First-principles data

Q: What does PET-OMAD-S (machine-learned potential) give for CsGeI2Br [Pmmm, no. 47] (+2% (001) biaxial strain)?
A: The energy relative to the unstrained structure is 3.795 meV per atom and the average of the two in-plane principal stresses (tension taken as positive) is 0.783 GPa.

Task: estimate the GW (G0W0 from PBE) result for vacancy-ordered double perovskite cesium hexachlorotitanate.
Answer: calculated Eg^dir 4.987 eV

Q: What does PBEsol+U give for SnGeTi2O8 [P3, no. 143] (at a pressure of 6 GPa)?
A: The hole effective mass (harmonic mean over directions) is 2.755 mₑ.

Task: estimate the PBEsol result for Al5B2P7 [Imm2] (+1.5% biaxial strain in the (001) plane).
Answer: calculated Eg^dir 0.783 eV

Q: What does PBEsol give for Sb2AlAs3 [I-4m2]?
A: The ΔEf is 0.13 eV/atom.

Q: What does vdW-DF-C09 give for tetradymite-type Sb2SeTe2 [R-3m] (-1.6% biaxial strain in the (0001) plane) (remark: without LO-TO splitting)?
A: The maximum zone-center phonon frequency (no LO-TO splitting) is 189 1/cm.
As measured, unstrained Sb2SeTe2 (rhombohedral tetradymite-type, R-3m) has a highest zone-centre phonon of 168 cm⁻¹ (300 K, polarised micro-Raman).

Task: estimate the PBEsol result for Mn6FeNi7 [P4/mmm, no. 123].
Answer: magnetization M 2.14 μB/atom

Q: What does PBEsol give for LuGaO3 [P63/mmc]?
A: The electron effective mass m* is 0.33 mₑ.

Task: estimate the PBE result for Co7Si4 [P-6m2, no. 187] (ferromagnetic).
Answer: unit cell dimension a 3.846 Å, c-axis lattice parameter 9.730 Å, ρ 6.993 g/cm^3 and average nearest-neighbor distance ⟨dNN⟩ 2.290 Å

Q: What does LDA give for Mn2CoO3 [Immm, no. 71] (-1.6% (001) biaxial strain)?
A: The magnetization M is 1.91 μB/atom.

Q: What does LDA give for Sn2PbSi5 [Cmm2, no. 35] (-2% (001) biaxial strain)?
A: The D(E) averaged from about 0.2 eV below to about 0.2 eV above EF is 0.088 states/eV per atom.

Q: What does r2SCAN give for CoAgAl2 [P4/mmm, no. 123] (uniaxial strain ∥ [001]: -1%) (remark: without LO-TO splitting)?
A: The maximum zone-center phonon frequency (no LO-TO splitting) is 367 1/cm.

Task: estimate the r2SCAN result for GaAlP2 [P3m1].
Answer: average volume per atom 20.4 Å³/atom

Task: estimate the PBE+U result for Ba5V5O14 [P-3m1, no. 164].
Answer: average volume per atom 15.1 Å³/atom

Task: estimate the PBEsol result for In3As2Sb [P3m1, no. 156].
Answer: unit cell dimension a 4.408 Å, c-axis lattice parameter 10.81 Å, ρ 5.620 g/cm^3 and average nearest-neighbor distance ⟨dNN⟩ 2.665 Å

Task: estimate the PBE result for calcium sulfate [Pmn2_1, no. 31] (remark: doubtful).
Answer: lattice parameter b 4.926 Å and c-axis lattice parameter 4.910 Å